DFT results

Within PBEsol, hcp zinc [No. 194] (6 GPa) is found to have a lattice constant a of 2.575 Å, a lattice constant c of 4.658 Å, a density of 8.119 g/cm³, a mean distance to the nearest neighbour of 2.575 Å, a shortest distance from Zn to its first shell of neighbours of 2.575 Å and a longest distance from Zn to its first shell of neighbours of 2.763 Å. Measurements on Zn (P63/mmc) at ambient pressure find a density of 7.13 g/cm³ (at STP). Measurements on Zn (hcp, P63/mmc) at ambient pressure find a = 2.66, c = 4.95 Å.

tetragonal Hf<sub>2</sub>CS<sub>2</sub> [No. 139] was studied in HSE06, where its calculated band gap equals 0.00 eV.

Within PBE, tetragonal NaSb [No. 123] (constrained to the NaBi lattice) (remark: without LO-TO splitting) is found to have a highest zone-center phonon frequency of 143 cm⁻¹.

RuCu3 [Cmmm] was studied in PBEsol (remark: doubtful), where its density of states within about 0.2 eV of the Fermi level equals 0.406 states/eV per atom.

Within SevenNet-l3i5 (machine-learned potential), tetragonal NaLaRu<sub>2</sub>O<sub>6</sub> [No. 123] is found to have a formation energy of -1.65 eV per atom.

Within PBEsol, cubic MnZn<sub>3</sub> [No. 221] (remark: not the ground state) is found to have a density of states within about 0.2 eV of the Fermi level of 0.537 states/eV per atom, a mean Fermi velocity of 4.759 10⁵ m/s, a spin polarisation near the Fermi level of -10.12 %, a shear modulus (Hill average) of 61.24 GPa, a Young's modulus (Hill average) of 153.4 GPa and an elastic constant C11 of 155.4 GPa.

orthorhombic HFeS<sub>2</sub> [No. 63] (9 GPa) was studied in SCAN (remark: doubtful), where its density of states within about 0.2 eV of the Fermi level equals 0.597 states/eV per atom.

HfPtSe4 [P2/m] (+2% biaxial strain in the (100) plane) was studied in PBE+D3(BJ), where its calculated band gap equals 0.00 eV.

rhombohedral GaBAs<sub>2</sub> [No. 160] (+3% (0001) biaxial strain) was studied in LDA, where its calculated band gap equals 0.26 eV.

trigonal titania (TiO<sub>2</sub>) [No. 152] was studied in SevenNet-l3i5 (machine-learned potential), where its volume equals 20.2 Å³ per atom. In experiments on TiO2 (P42/mnm), the volume is 10.39 Å³/atom (diffraction).

TaSbS5 [I4mm] was studied in PBEsol, where its density of states within about 0.2 eV of the Fermi level equals 0.432 states/eV per atom.

Ag12Sn3Sb [Pmm2] (-4.5% uniaxial strain along [100]) was studied in r2SCAN, where its volume equals 18.8 Å³ per atom.